Co5Al4Ge in P4/mmm, -0.5% uniaxial strain along [001] by r2SCAN meta-GGA => mean transverse strain 0.170 %
ZnGa2Se4 in P-42m by PET-OMAD-S+D3(BJ) (machine-learned potential) (remark: without LO-TO splitting) => highest zone-center phonon frequency 272 cm-1; vs observed: ZnGa2Se4 (alloy, I-42m): highest zone-centre phonon 265.3 cm⁻¹ (Raman)